Formula & Symmetry & System & Functional & Remark & Result & expt. \\
\hline
Laves phase KBi$_{2}$ & - & (001) plane strained biaxially by +3.6% & PBE+D3(BJ) & doubtful: the k-mesh, or the interpolation on it, may be too coarse & strain-induced change in total energy 5.251 meV atom⁻¹; mean biaxial stress (tension positive) 1.061 GPa & - \\
4H-Ge & P63/mmc & +5.4% shear strain between [1-100] and [11-20] & DFT-r2SCAN & without LO-TO splitting & maximum zone-center phonon frequency (no LO-TO splitting) 299 cm^-1 & unstrained Ge (diamond cubic, Fd-3m): highest zone-centre phonon 300.5 cm⁻¹ (300 K, micro-Raman spectroscopy) \\
KLaHf2O6 & I-42m & - & SCAN & - & computed band gap E$_{g}$ 4.55 eV & - \\
GeSi$_{7}$C$_{8}$ & P3m1 & uniaxially strained by +0.75% along [0001] & DFT-PBE & - & atomic volume 10.8 Å³/atom & - \\
BAlAsSb & R3m & - & PET-OMAD-S (machine-learned potential) & - & elastic stiffness constant C$_{44}$ 40.85 GPa; Poisson's ratio (Voigt–Reuss–Hill average) 0.249; theoretical Vickers hardness (H$_{v}$, empirical model) 7.262 GPa; longitudinal acoustic velocity (polycrystalline average) 5.497 km s⁻¹; polycrystalline shear wave velocity 3.180 km s⁻¹; Debye temperature (elastic) 384.2 K & - \\
W$_{2}$MoSi$_{6}$ & C222 & - & PET-OMAD-S (machine-learned potential) & - & bulk modulus B 211 GPa & - \\
Y$_{2}$O$_{3}$ & P$\bar{4}$m2 & - & DFT-PBEsol & - & atomic volume 15.3 Å³/atom & Y2O3 (Ia-3): volume 14.87 Å³/atom (diffraction) \\
Sc$_{2}$Ti$_{2}$O$_{7}$ & C2/m & uniaxially strained by -0.75% along [100] & DFT-r2SCAN & doubtful & hole conductivity effective mass (directional harmonic mean) 1.336 m0 & - \\
TiW2VSi4 & Pmm2 & - & PET-MAD-S 1.6 (machine-learned potential) & doubtful: it relaxed to a cell whose proportions differ from the given one's by over 8% & G$_{VRH}$ 82.44 GPa; Hill-averaged Young's modulus 211.9 GPa; Poisson's ratio (Voigt–Reuss–Hill average) 0.285; longitudinal acoustic velocity (polycrystalline average) 5.806 km s⁻¹; polycrystalline shear wave velocity 3.184 km s⁻¹; Debye temperature (elastic) 430.7 K & - \\
LaInSb & I4$_{1}$md & - & AM05 & - & electronic density of states near the Fermi level (within about 0.2 eV) 0.435 states/eV per atom & - \\
α-AuSe & C2/m & started as C2/m (form 2) & PBE+D3(BJ) & - & electronic density of states near the Fermi level (within about 0.2 eV) 0.172 states/eV per atom; energy relative to the C2/m (form 1) phase 11.49 meV atom⁻¹ & - \\
AlGaO3 & R-3 & +3% biaxial strain in the (0001) plane & GW (G0W0@PBE) & - & computed min. direct gap 5.526 eV & AlGaO3 (alloy, R-3c): band gap 6.45 eV (film, XPS energy-loss onset) \\
Ba$_{2}$FeNbO$_{6}$ & Amm2 & AFM, alternating (001) planes & DFT-PBEsol & - & maximum local spin moment 3.772 μB & - \\
omega-phase Ti & - & external pressure of 4 GPa & GFN1-xTB (tight binding) & without LO-TO splitting & maximum zone-center phonon frequency (no LO-TO splitting) 294 cm^-1 & - \\
huebnerite manganese tungsten oxide & - & +1.5% biaxial strain in the (100) plane & DFT-PBEsol & - & a-axis lattice constant 4.675 angstrom; lattice constant b 5.808 angstrom; c-axis lattice parameter 5.051 angstrom; mass per unit volume 7.335 g/cm3; average distance from each atom to its closest neighbor 1.893 angstrom; min. W–1NN distance 1.808 angstrom & MnWO4 (P2/c): a = 4.83, b = 5.76, c = 4.998 Å (300 K, neutron powder diffraction, on the paper's own axes); unstrained MnWO4 (huebnerite, P2/c): density 7.23 g/cm³ (298 K) \\
Co2GeSi & Pmn21 & - & DFT-PBEsol & - & formation energy -0.44 eV/atom & - \\